At the HSE03 level, the ordered Mg₂Si₀.₅Ge₀.₅ (101) surface (No. 123) (7.2 Å film) shows a theoretical band gap Eg of 0.94 eV.

According to PBEsol, the (110) surface of tetragonal WSi2 (I4/mmm) (4.6 Å film) has a work function φ of 4.46 eV. Experimentally, WSi2 (I4/mmm) has a work function of 4.62 eV.

At the PBEsol level, CoFeNi (No. 107) shows a unit-cell parameter a of 2.453 angstrom and a unit-cell parameter c of 10.64 angstrom.

According to PBEsol, Pb₃S₂Se (No. 12) has an enthalpy of formation of -0.55 eV/atom.

According to LDA, a neutral vacancy on the Y sublattice (16-fold site) in FSi₂Y₃ (No. 115) (24-atom cell) has a density of states N(E) averaged over approximately EF ± 0.4 eV of 0.573 states/eV per atom.

At the PBE level, WMoSi4 (P-1) shows a density of states N(E) averaged over approximately EF ± 0.4 eV of 0.126 states/eV per atom.

According to HSE06, the SC16 AsGa (110) surface (9.7 Å film) has a theoretical direct gap Eg,dir of 0.934 eV. As measured, bulk AsGa (F-43m) has a band gap of 1.4 eV (300 K).

According to PBE, AlN₇Sc₄Y₂ (No. 12) has a V/N of 12.1 A^3/atom.

According to AM05, a neutral Zr antisite on the Si site (site 2 of 2) in HfO₈Si₂Zr (No. 119) (36-atom cell, from the pure elements) (remark: doubtful: it includes the strain energy of another functional's geometry) has a ΔEf of 0.69 eV.

At the r2SCAN level, In (R-3m) shows a V/N of 26.6 A^3/atom. When In (I4/mmm) is measured, the volume is 26.14 Å³/atom (diffraction).

According to r2SCAN, delafossite InCuO2 (R-3m) has a V/N of 13.7 A^3/atom. Experiment gives it a volume of 13.60 Å³/atom (diffraction).

At the PBEsol level, Al substituting for Si in GeO₆Si₂ (No. 5) (1 in 8) shows a cell spin magnetic moment of 1 Bohr magnetons and a maximum spin magnetic moment on a single atom of 0.116 Bohr magnetons.